Simulation summary

Sc2InGaS6 (space group R3) / GGA-PBEsol / hole mass (harmonic mean over directions) 0.516 m_e / shear modulus (Hill average) 27.99 GPa / Young's modulus (Hill average) 75.67 GPa / elastic constant C11 128.1 GPa / elastic constant C12 74.24 GPa
rhombohedral Al2GaScO6 (space group R3, #146) / GGA-PBE / elastic constant C13 110.1 GPa / elastic constant C33 329.4 GPa / elastic constant C44 93.20 GPa / Poisson's ratio (Hill average) 0.287 / longitudinal speed of sound in a polycrystal 8.673 km/s / transverse speed of sound in a polycrystal 4.737 km/s
orthorhombic lead chloride (space group Cmce, #64), with the lattice vectors of PbBr2 / GW (G₀W₀@PBE) / calculated smallest direct gap 5.182 eV [lab value: PbCl2 (Pnma): band gap 4.86 eV (probably a direct gap, at an unstated temperature, from optical spectra, on microcrystals embedded in NaCl)]
hexagonal LaH2F (space group P6/mmm, #191), -1% uniaxial deformation along [11-20] / GGA-PBEsol / mean transverse strain 0.164 %
cubic perovskite KNiF3 (space group Pm-3m), +1.5% biaxial strain in the (001) plane / MACE-MPA-0 (machine-learned potential) (remark: not the ground state) / volume 13.8 Å³ per atom
orthorhombic NbBiBa2O6 (space group Amm2, #38) / r²SCAN / hole mass (harmonic mean over directions) 0.252 m_e
orthorhombic In3Ag5Sb4 (space group Pmm2, #25), under +1.8% shear between [001] and [010] / vdW-DF (remark: doubtful) / density of states within about 0.4 eV of the Fermi level 0.370 states/eV per atom
spinel cadmium indium selenide / B3LYP (remark: doubtful: the step to a band edge, which was taken from another method's bands, may not hold here) / calculated band gap 1.16 eV [lab value: CdIn2Se4 (P-42m): band gap 1.55 eV (photocurrent spectral response in a photoelectrochemical cell)]
Ta3VO8 (space group P2/m), -1% biaxial strain in the (001) plane / GGA-PBE / longest distance from Ta to its first shell of neighbours 2.132 Å / strain normal to the (001) plane 1.197 %
monoclinic In8P3As2Sb3 (space group Pm, #6), under biaxial strain of -3% in the (100) plane / GGA-PBEsol / lattice constant a 7.668 Å / lattice constant b 8.457 Å / lattice constant c 7.342 Å / density 5.614 g/cm³ / mean distance to the nearest neighbour 2.577 Å / shortest distance from In to its first shell of neighbours 2.505 Å
orthorhombic FeCu2GeS4 (space group Fmm2, #42) / GGA-PBE / volume 18.8 Å³ per atom [lab value: FeCu2GeS4 (I-42m): volume 18.63 Å³/atom (diffraction)]
Ti2TaVSi4 (space group Pmmm) / MS2 / density of states within about 0.2 eV of the Fermi level 0.501 states/eV per atom